DFT results

With rev-vdW-DF2, we obtain for Ga₂Si₂O₇ (C2/m, monoclinic) a calculated smallest direct gap of 3.574 eV.

Calculations on Cd4HgSeTe4 (I-4) with r2SCAN+rVV10 yield a calculated smallest direct gap of 0.723 eV.

With evGW0@r2SCAN, we obtain for Zn₄Mg₂Se₅Te (P3m1, trigonal) a calculated smallest direct gap of 2.185 eV.

Calculations on InAl2P2As (P3m1) (+4.5% biaxial strain in the (10-10) plane, other dimensions held) with PBEsol yield a calculated smallest direct gap of 0.346 eV.

With RS-DDH, we obtain for RbHS (Cmcm, orthorhombic) (-2% biaxial strain parallel to (001)) a calculated smallest direct gap of 5.622 eV.

Calculations on GaBNAs (P6̄m2, hexagonal) with r2SCAN+rVV10 yield a calculated smallest direct gap of 0.497 eV.

With HISS, we obtain for NbBiO₄ (Cmc2₁, orthorhombic) (ε_[010] = +0.75%, uniaxial) a calculated smallest direct gap of 4.525 eV, a strain energy E_s of 0.271 meV/atom and a uniaxial normal stress (compression negative) of 0.902 GPa. Experiment gives unstrained NbBiO4 (P-1) a band gap of 3.36 eV (powder, diffuse reflectance).

With HSEsol, we obtain for Ga₂O₃ (P6₃/mmc, hexagonal) a calculated smallest direct gap of 3.849 eV. When Ga2O3 (β, C2/m) is measured, the smallest direct gap is 4.9 eV (ARPES).

Calculations on ordered Ge₀.₂₅Si₀.₇₅O₂ (Pmmm, orthorhombic) with r2SCAN+rVV10 yield a calculated smallest direct gap of 4.998 eV.

Calculations on Tl2O2ClI (Pmm2) (+2.4% biaxial strain in the (001) plane) with r2SCAN+D3(BJ) (remark: doubtful: the gap is so narrow that the bands may be crossed or inverted) yield a calculated smallest direct gap of 0.285 eV.

Calculations on K2PbSnCl6 (R3) with HLE17 yield a calculated smallest direct gap of 3.789 eV.

With rMS-RPBEl, we obtain for Mg2SeTe (R-3m) a calculated smallest direct gap of 1.732 eV.

With evGW@r2SCAN, we obtain for ZnScAlSe3Te (P1) (on the lattice of ZnGaAlSe3Te) a calculated smallest direct gap of 3.437 eV.

With DD-RSH-CAM, we obtain for BiTaK₂O₆ (Fm3̄m, cubic) a calculated smallest direct gap of 3.386 eV.

With r2SCANh, we obtain for MgZnO2 (P4/mmm) (-1% uniaxial strain along [110]) a calculated smallest direct gap of 4.577 eV. In the lab, MgZnO2 (alloy, P63mc) shows a band gap of 4.5 eV (film).

With HSE06, we obtain for ZnRb₄Sb₂ (R3̄m, rhombohedral) a calculated smallest direct gap of 1.404 eV.

With r2SCAN, we obtain for LuNaRb₂F₆ (I4/m, tetragonal) a calculated smallest direct gap of 6.474 eV.

With RS-DDH, we obtain for ZnTe (shear strain of +1.5% between the [110] and [001] directions) a calculated smallest direct gap of 2.079 eV. As measured, unstrained ZnTe (F-43m) has a band gap of 2.26 eV.

With CAM-B3LYP, we obtain for Sr6ZrO8 (Fm-3m) (+3% uniaxial strain along [111]) a calculated smallest direct gap of 8.207 eV.

Calculations on H₂Cd₂O₃ (P3̄m1, trigonal) with PBEsol+D3(BJ) yield a calculated smallest direct gap of 0.660 eV.

With r2SCAN+D3(BJ), we obtain for ordered InSe₀.₂₅S₀.₇₅ (Cm, monoclinic) a calculated smallest direct gap of 1.083 eV.

With PBEsol+D3, we obtain for Ca₃Se₂Te (P3̄m1, trigonal) a calculated smallest direct gap of 2.209 eV.

Calculations on BaNiF6 (R-3) with DD-RSH-CAM yield a calculated smallest direct gap of 7.877 eV.

Calculations on Sn₂ZrSSe₅ (P3m1, trigonal) with HSE06 yield a calculated smallest direct gap of 1.668 eV.